Simulation summary

Calculations on L12 FePt3 (No. 221) (+1.6% isotropic strain within the (001) plane) with PET-OMat-S (machine-learned potential) (remark: not the ground state) yield a volume of 15.1 Å³ per atom. Experiment gives unstrained FePt3 (Pm-3m) a volume of 14.42 Å³/atom (diffraction). Calculations on trigonal AlBN2 (No. 156) (5 GPa) with HSE06+BSE yield a refractive index at 589 nm with excitons of 2.314. Calculations on tetragonal CeMgSn (No. 139) (+2% isotropic strain within the (100) plane) with r2SCAN yield a density of states within about 0.2 eV of the Fermi level of 0.465 states/eV per atom, a spin polarisation near the Fermi level of 42.63 %, a largest spin moment on one atom of 1.057 μB, an energy relative to the unstrained cell of 6.789 meV/atom and a mean in-plane stress, positive in tension of 1.884 GPa. When unstrained CeMgSn (Pnma) is measured, the ordered moment is 1.45 μB (for Ce, 2 K, neutron powder diffraction). Calculations on monoclinic Sn2O3 (ditin trioxide) (No. 12) with rVV10 yield a lowest optical phonon at the zone centre (negative if imaginary) of 61.97 cm⁻¹.